DFT results

DFT (r2SCAN) gives CsLaZn3Te5 in R3m a theoretical least direct gap of 1.54 eV.
PBE force theorem predicts that HfMnCo2H in Immm (transition: Curie) has a Curie-Weiss temperature by the force theorem of 686 K.
DFT (r2SCAN) gives TaNiPt2 in I4/mmm a volume of 14 Å³ per atom.
DFT-PBE predicts that Mg2TcO4 in Imm2 has a largest atomic moment of 1.00 μB, a magnetisation of 0.00 T and a lead of parallel spins over the best other order of -339 meV per magnetic atom.
DFT (r2SCAN) predicts that MoReB4 in P-6m2 has a formation energy of -0.4 eV per atom.
DFT (r2SCAN) predicts that Ra2ThSbO6 in R-3 has a density of 8.60 g/cm³, an energy above competing phases of 89 meV/atom and a cohesive energy of 5.68 eV/atom.
DFT (r2SCAN) gives TmMnGe in Pnma a volume of 19 Å³ per atom. Measurements on TmMnGe (Pnma) find a volume of 18.95 Å³/atom (diffraction).
r2SCAN+rVV10 predicts that LiH5TeO6 in P1 has a density of 3.51 g/cm³ and a cohesive energy of 3.75 eV/atom.
DFT-PBE predicts that CrMnAs2 in Pmc21 has a net magnetic moment of 1.0 μB per atom.
r2SCAN+rVV10 gives Na2Mn3C9Cl8 in P-3m1 (remark: the magnetic order is undecided) a net magnetic moment of 0.2 μB per atom.
DFT (r2SCAN) gives NiGa3 in P4/mmm a formation energy of -0.1 eV per atom.
r2SCAN+rVV10 gives SmZn5 in P6/mmm a formation energy of -0.4 eV per atom.
DFT (r2SCAN) gives Na4Bi2HgO8 in P2/m a volume of 15 Å³ per atom.
DFT (r2SCAN) gives Gd2Sc2OsCl4 in C2/c a formation energy of -1.7 eV per atom.
DFT-PBE gives CaCuBi in P63mc a formation energy of -0.5 eV per atom.
DFT (r2SCAN) gives GdRhAl in Pnma (remark: the magnetic order is undecided) a net magnetic moment of 0.0 μB per atom.
DFT-PBE predicts that LiB2H7 in Cc has a volume of 10 Å³ per atom.
DFT (r2SCAN) gives Mn5Co3Sb4 in P-42m a density of 7.50 g/cm³, an energy above competing phases of 52 meV/atom, a cohesive energy of 3.52 eV/atom and a states at Fermi level of 0.47 per eV per atom.
DFT (r2SCAN) predicts that hexagonal close-packed osmium has a density of 22.54 g/cm³, a cohesive energy of 8.12 eV/atom and a states at Fermi level of 0.58 per eV per atom. In experiments on Os (P63/mmc), the density is 22.59 g/cm³ (hcp) and the cohesive energy is 787 kJ/mol (sublimation enthalpy to atoms).
r2SCAN+U predicts that CdNiF5 in C2/c has a volume of 13 Å³ per atom.
DD-RSH-CAM with spin-orbit coupling predicts that KBiClF6 in Cm has a theoretical band gap of 6.2 eV.
constrained RPA (on r2SCAN's bands without spin) predicts that MgTiTeCl3 in P3m1 (bands: r2scan) has a repulsion U in the frontier d bands by constrained RPA of 2.4 eV, a Hund's coupling J in the frontier d bands by constrained RPA of 0.34 eV, a ratio U/W of the frontier d bands by constrained RPA of 1.51 and a ratio of the cost of moving an electron between two ions to its orbitals' spread by hopping of 0.83.
hybrid DFT (HSE06) gives Rb3K2I5 in C2/m a theoretical least direct gap of 4.95 eV.
DFT (r2SCAN) gives Y4O4S3 in Amm2 a theoretical band gap of 2.4 eV.